Compound & Symmetry & Case & Theory & Remark & Result & expt. \\
\hline
Al2CS & R3m, rhombohedral & - & PBE & - & calculated Eg 0.91 eV & - \\
Zn3S2Se & P3m1, trigonal & - & PBEsol & - & reciprocal of the direction-averaged inverse hole effective mass 0.364 m_0 & - \\
ordered Si0.5Ge0.25Sn0.25 & R3m, rhombohedral & - & PBEsol & - & V/N 24.0 Å^3/atom & - \\
PbSi2C3 & P3m1, trigonal & under 6 GPa & PET-OMat-S (machine-learned potential) & - & V/N 12.5 Å^3/atom & - \\
SnZrSr2O6 & I4/m, tetragonal & +2.25% equibiaxial strain in (001), other strain components zero & r²SCAN & doubtful & reciprocal of the direction-averaged inverse hole effective mass 2.115 m_0 & - \\
Sr2Bi & I4/mmm & - & PBEsol & - & calculated Eg 0.00 eV & - \\
clinoenstatite (MgSiO3) & P21/c & +1.6% biaxial strain in the (010) plane & r²SCAN & - & V/N 10.6 Å^3/atom & unstrained MgSiO3 (P21/c): volume 10.39 Å³/atom (diffraction) \\
WMoS3Se & - & sheet, -1.6% uniaxial strain in its plane, at right angles to a shortest lattice vector & LDA & - & electron band mass 0.43 m_0 & - \\